Computed values

Compound & Symmetry & System & Functional & Remark & Cell volume per atom [A^3/atom] & measured \\
\hline
Ni₅Co & #123 & - & HSE03 & - & 11.1 & - \\
CdMgSi₂Sb₄ & #82 & - & r2SCAN & - & 30.3 & - \\
NbLi₂PO₆ & #148 & - & r2SCANh & - & 8.8 & - \\
AlZn₇ & #225 & - & LDA & - & 13.8 & - \\
In₆P₃AsSb₂ & #156 & - & r2SCAN & - & 29.2 & - \\
C54 Al₂Ru & - & -0.5% biaxial strain in the (100) plane & HSE06 & - & 13.5 & - \\
IrLaC₂ & #63 & - & r2SCAN & - & 14.5 & - \\
CuRhLa₂C & #123 & - & HSE12+SOC & - & 21.7 & - \\
Bi₂Cl₂I₃Br & #1 & - & r2SCAN+D3(BJ) & - & 39.4 & - \\
TiLi₂F₆ & #162 & - & r2SCAN+D3(BJ)-ATM & - & 9.9 & TiLi2F6 (P42/mnm): volume 10.64 Å³/atom (diffraction) \\
Ca2AuMg & P4/mmm & - & MACE-MPA-0 (machine-learned potential) & - & 27.1 & - \\
SnCu₄ & #87 & +0.8% biaxial strain in the (001) plane & r2SCAN & - & 13.5 & - \\
Pb2Si2CGe3 & Cm & - & HISS & - & 22.1 & - \\
Sc₂Ba₂O₅ & #123 & - & MACE-MPA-0+D3(BJ) (machine-learned potential) & - & 15.9 & - \\
TaV2MoS6 & R3 & at 5 GPa & HSE06 & - & 15.6 & - \\
Hg₂OTe & #122 & - & SevenNet-l3i5 (machine-learned potential) & doubtful: it relaxed to a cell whose proportions differ from the given one's by over 8% & 25.6 & - \\
AlAgTa & #74 & - & PBEsol & - & 16.0 & - \\
HgBe3S2Se2 & Pmm2 & - & LDA & - & 17.5 & - \\
ZnHgBeSe₃ & #44 & - & r2SCAN & - & 22.8 & - \\
Pt₂Co & #12 & - & PBEsol & - & 13.7 & - \\
LiGeP & #160 & - & B3PW91 & - & 19.1 & - \\
Sc₆AsP₂S₃ & #12 & - & r2SCAN-L & - & 18.5 & - \\
AlY₃ & #221 & - & PET-OMAD-S (machine-learned potential) & - & 26.2 & - \\
LiPbSb & F-43m & - & r2SCAN+D3(BJ) & - & 31.1 & - \\
TiHfGe₂O₈ & #8 & - & r2SCAN & - & 11.6 & - \\
ScBr2I & C2/m & - & r2SCAN+D3(BJ) & - & 33.3 & - \\
AgScTe₂ & #160 & - & rev-vdW-DF2 & - & 28.7 & - \\
Ag₂IrMg₆ & #164 & - & BEEF-vdW & - & 19.0 & - \\
Al₃Ga₂P₃As₂ & #160 & - & GFN1-xTB (tight binding) & - & 22.1 & - \\
Sn₅SeTe₄ & #166 & - & PBEsol & - & 30.1 & - \\
SnGeSi4 & Cm & - & PBEsol & doubtful: it relaxed to a cell whose proportions differ from the given one's by over 8% & 22.5 & - \\
Cu₂MgGeSe₄ & #121 & - & HISS & - & 22.6 & - \\